Simulation summary

SrO6Br2 (space group Cc) by r²SCAN -> cell parameter a 7.600 angstrom, length of lattice vector b 11.74 angstrom, cell length c 7.436 angstrom
CaHfCu4Al2 (space group P-6m2, no. 187), hafnium-site tungsten, 1/4 substitution by r²SCAN -> cell parameter a 4.216 angstrom, cell length c 8.434 angstrom, average distance from the dopant site to its 14 nearest neighbors 2.795 angstrom, per-atom volume change ΔV/V0 -1.550 %
Ca4SnP (space group P4/mmm, no. 123) by r²SCAN -> cell parameter a 5.074 angstrom, cell length c 7.189 angstrom, crystallographic density Dx 2.781 g/cc, average nearest-neighbor distance 3.071 angstrom, minimum interatomic distance 3.051 angstrom
orthorhombic RuB2, ruthenium-site silicon, 25% Si-doped by r²SCAN -> cell parameter a 2.871 angstrom, length of lattice vector b 4.638 angstrom, cell length c 3.977 angstrom, average distance from the dopant site to its 8 nearest neighbors 2.169 angstrom, per-atom volume change ΔV/V0 -1.519 %
YSi (space group P2_1/m, no. 11) by r²SCAN -> cell parameter a 4.287 angstrom, length of lattice vector b 3.840 angstrom, cell length c 5.698 angstrom, crystallographic density Dx 4.470 g/cc, average nearest-neighbor distance 2.728 angstrom, average distance d_avg from Y to the 7 nearest atoms 3.013 angstrom [expt.: YSi (Cmcm): density = 4.53 g/cm³ (X-ray)]
WMoRuCo5 (space group Amm2, no. 38) by PBEsol -> cell parameter a 4.087 angstrom, length of lattice vector b 5.117 angstrom, cell length c 8.873 angstrom, crystallographic density Dx 12.09 g/cc, average nearest-neighbor distance 2.490 angstrom, average distance d_avg from Ru to the 12 nearest atoms 2.548 angstrom
Zn3Al2Si3N8 (space group Pm, no. 6), nitrogen-site oxygen (site 6 of 8), 1/16 substitution by r²SCAN -> cell parameter a 5.682 angstrom, length of lattice vector b 3.028 angstrom, cell length c 10.17 angstrom, average distance from the dopant site to its 3 nearest neighbors 1.944 angstrom, per-atom volume change ΔV/V0 2.918 %
Ta6TiC7 (space group R-3m, no. 166), tantalum-site molybdenum (site 3 of 3), 16.7% Mo-doped by r²SCAN -> cell parameter a 3.134 angstrom, cell length c 53.70 angstrom, average distance from the dopant site to its 6 nearest neighbors 2.209 angstrom, per-atom volume change ΔV/V0 -0.983 %
Ga16Al8As4BiSb19 (space group P3m1) by r²SCAN -> cell parameter a 8.614 angstrom, cell length c 21.05 angstrom
Ag2SiS3 (space group Cc, no. 9), silver-site platinum (site 1 of 2), 1/12 substitution by PBEsol -> cell parameter a 6.631 angstrom, length of lattice vector b 11.99 angstrom, cell length c 6.404 angstrom, average distance from the dopant site to its 4 nearest neighbors 2.432 angstrom, per-atom volume change ΔV/V0 -0.236 %
La6As3TeSe2 (space group P-1) by r²SCAN -> cell parameter a 4.383 angstrom, length of lattice vector b 8.834 angstrom, cell length c 9.854 angstrom
zinc-blende AlAs (space group F-43m) by r²SCAN -> cell parameter a 5.677 angstrom [expt.: a = 5.661 Å (cubic, 300 K)]
SrPd4Al8 (space group C2/m, no. 12) by r²SCAN -> cell parameter a 10.42 angstrom, length of lattice vector b 8.900 angstrom, cell length c 5.416 angstrom
VCoPt2 (space group P4/mmm), Fe substituting for Co, 1 in 8 by PBEsol (remark: doubtful) -> cell parameter a 3.755 angstrom, cell length c 3.728 angstrom, average distance from the dopant site to its 12 nearest neighbors 2.642 angstrom, per-atom volume change ΔV/V0 -0.025 %
Ga3N2P (space group C2, no. 5) by r²SCAN -> cell parameter a 10.72 angstrom, length of lattice vector b 4.802 angstrom, cell length c 6.847 angstrom, crystallographic density Dx 5.324 g/cc, average nearest-neighbor distance 2.029 angstrom, conventional unit-cell parameter β 108.4 °
Zr3TaWC5 (space group R3m, no. 160), zirconium-site hafnium (site 3 of 3), 1/12 substitution by r²SCAN -> cell parameter a 3.246 angstrom, cell length c 39.59 angstrom, average distance from the dopant site to its 6 nearest neighbors 2.315 angstrom, per-atom volume change ΔV/V0 0.090 %
ordered In0.5Al0.5P0.25As0.75 (space group P-4m2, no. 115), phosphorus-site germanium, 1/4 substitution by r²SCAN -> cell parameter a 4.116 angstrom, cell length c 11.84 angstrom, average distance from the dopant site to its 4 nearest neighbors 2.599 angstrom, per-atom volume change ΔV/V0 0.734 %
Hf2TiS2Se4 (space group C2/m, no. 12) by HSE06+D3 -> cell parameter a 18.87 angstrom, length of lattice vector b 3.633 angstrom, cell length c 6.181 angstrom, crystallographic density Dx 6.152 g/cc, average nearest-neighbor distance 2.544 angstrom, conventional unit-cell parameter β 90.17 °
Mn2CoSn3 (space group Cmmm, no. 65) by PBEsol -> cell parameter a 5.285 angstrom, length of lattice vector b 9.043 angstrom, cell length c 4.387 angstrom
La3NiSi3 (space group Imm2, no. 44) by r²SCAN -> cell parameter a 4.091 angstrom, length of lattice vector b 4.410 angstrom, cell length c 18.27 angstrom, crystallographic density Dx 5.638 g/cc, average nearest-neighbor distance 2.675 angstrom, minimum interatomic distance 2.268 angstrom
ZrTaCo4 (space group F-43m), Ti substituting for Zr, 1 in 4 by r²SCAN -> cell parameter a 6.812 angstrom, average distance from the dopant site to its 16 nearest neighbors 2.814 angstrom, per-atom volume change ΔV/V0 -1.429 %
Fe3Co4NiB4 (space group Amm2, no. 38), iron-site platinum (next to 4 B, 6 Co, 4 Fe and 1 Ni), 1/9 substitution by PBEsol -> cell parameter a 7.019 angstrom, length of lattice vector b 4.201 angstrom, cell length c 7.048 angstrom, average distance from the dopant site to its 15 nearest neighbors 2.514 angstrom, per-atom volume change ΔV/V0 2.072 %
Sr2SnO4 (space group P42/ncm), Ta substituting for Sn, 1 in 4 by PBEsol -> cell parameter a 5.814 angstrom, cell length c 12.40 angstrom, average distance from the dopant site to its 6 nearest neighbors 2.001 angstrom, per-atom volume change ΔV/V0 1.294 %
Hf2Pt3Ni3 (space group P6_3/mmc, no. 194), hafnium-site titanium (site 2 of 2), 1/12 substitution by r²SCAN -> cell parameter a 5.510 angstrom, cell length c 8.807 angstrom, average distance from the dopant site to its 12 nearest neighbors 2.698 angstrom, per-atom volume change ΔV/V0 -0.632 %
ordered InGaS1.5Se1.5 (space group R3, no. 146), gallium-site zinc (site 2 of 2), 12.5% Zn-doped by r²SCAN -> cell parameter a 6.528 angstrom, cell length c 17.79 angstrom, average distance from the dopant site to its 6 nearest neighbors 2.599 angstrom, per-atom volume change ΔV/V0 -0.188 %
Mg4PdBi, slab model of the (001) surface, ca. 10 Å thick, in the ordered crystal's own setting by PBEsol -> cell parameter a 7.486 angstrom, length of lattice vector b 7.486 angstrom, average nearest-neighbor distance 2.689 angstrom, vertical distance between the top and bottom atoms 9.229 angstrom
CuInBrI3 (space group P1, no. 1) by HSE06 -> cell parameter a 6.466 angstrom, length of lattice vector b 6.647 angstrom, cell length c 7.342 angstrom
MnRu4Ge3 (space group I4/mmm, no. 139), germanium-site aluminum (14-fold site), 1/12 substitution by PBEsol -> cell parameter a 4.216 angstrom, cell length c 11.90 angstrom, average distance from the dopant site to its 14 nearest neighbors 2.752 angstrom, per-atom volume change ΔV/V0 -0.422 %
ordered Hg0.4Zn0.6Te (space group Cm, no. 8), mercury-site lithium (site 1 of 2), 1/6 substitution by r²SCAN -> cell parameter a 7.617 angstrom, length of lattice vector b 4.399 angstrom, cell length c 18.48 angstrom, average distance from the dopant site to its 4 nearest neighbors 2.670 angstrom, per-atom volume change ΔV/V0 -1.792 %
AgGaP2Se6 (space group P-31c, no. 163) by r2SCAN+D3(BJ) -> cell parameter a 6.365 angstrom, cell length c 13.37 angstrom [expt.: a = 6.375, c = 13.32 Å (diffraction)]
RhTeCl (space group C2/m, no. 12) by r2SCAN+D3(BJ) -> cell parameter a 13.02 angstrom, length of lattice vector b 3.667 angstrom, cell length c 6.663 angstrom, crystallographic density Dx 6.332 g/cc, average nearest-neighbor distance 2.530 angstrom, conventional unit-cell parameter β 118.7 ° [expt.: b = 3.64 Å (X-ray diffraction, on the paper's own axes)]
famatinite Cu3SbS4 (space group I-42m, no. 121), antimony-site niobium, 1/4 substitution by r²SCAN -> cell parameter a 5.362 angstrom, cell length c 10.67 angstrom, average distance from the dopant site to its 4 nearest neighbors 2.324 angstrom, per-atom volume change ΔV/V0 -0.979 %